DFT results

## AlVAs2I2 in Amm2
PBE+D3(BJ) results
volume: 25.1 Å³ per atom

## Co$_2$PSbZr$_2$ in R3m, under 1.5 GPa
PBE results
volume: 17.0 Å³ per atom

## AsMnNa in P4/nmm
revPBE results
largest spin moment on one atom: 3.570 μB
experiment: ordered moment = 4.01 μB (powder, for Mn, 14 K, neutron diffraction)

## GeSi$_2$ in P$\bar{3}$m1, uniaxial [1$\bar{1}$00] strain of +2.4%
PBEsol results
remark: without LO-TO splitting
highest zone-center phonon frequency: 486 cm⁻¹

## Cd$_3$Se$_2$Te in P3m1
HSE06 results
calculated band gap: 0.68 eV

## CdPTe$_3$ in C2/m, (001) in-plane biaxial strain of +1.2%
PBE+D3(BJ) results
mean electron effective mass: 0.34 electron masses

## SnPtSe4, sheet
rev-vdW-DF2 results
ionization potential: 5.61 eV

## MnFe4Co3 in Cmm2
MEAM (force field) results
remark: without LO-TO splitting
highest zone-center phonon frequency: 301 cm⁻¹

## BiNb$_2$S$_4$Sb in P$\bar{3}$m1, (0001) in-plane biaxial strain of -1%
PBE results
lattice constant a: 3.352 Å
lattice constant c: 17.48 Å
density: 6.295 g/cm³
mean distance to the nearest neighbour: 2.564 Å
shortest distance from Sb to its first shell of neighbours: 2.773 Å
longest distance from Sb to its first shell of neighbours: 2.773 Å

## As$_2$Te$_3$, freestanding sheet
HSE06@PBE results
calculated smallest direct gap: 1.121 eV

## BaCaMn$_2$O$_6$ in P4/mmm
SCAN results
remark: not the ground state
largest spin moment on one atom: 2.610 μB

## S$_2$Se$_2$SnTi in P3m1, (0001) in-plane biaxial strain of -3%
PBE+D3(BJ) results
lattice constant a: 3.498 Å
lattice constant c: 11.96 Å
density: 5.093 g/cm³
mean distance to the nearest neighbour: 2.522 Å
shortest distance from S to its first shell of neighbours: 2.414 Å
longest distance from S to its first shell of neighbours: 2.541 Å

## Ge$_4$SSe$_3$ in Pmmm
r2SCAN results
calculated band gap: 0.00 eV
experiment: GeS0.25Se0.75 (alloy, Pnma): band gap = 1.27 eV (nanostructure, diffuse reflectance)

## IO$_2$SbTh$_2$ in P4mm, constrained to the Th$_2$AsO$_2$I lattice
MACE-MPA-0 (machine-learned potential) results
elastic constant C44: 81.98 GPa
Poisson's ratio (Hill average): 0.277
longitudinal speed of sound in a polycrystal: 4.557 km/s
transverse speed of sound in a polycrystal: 2.532 km/s
elastic Debye temperature: 303.9 K

## Be2Zn2STe3 in Cm
PBE results
calculated band gap: 1.34 eV

## Cs4AsF in R-3m
PBEsol results
formation energy: -0.97 eV per atom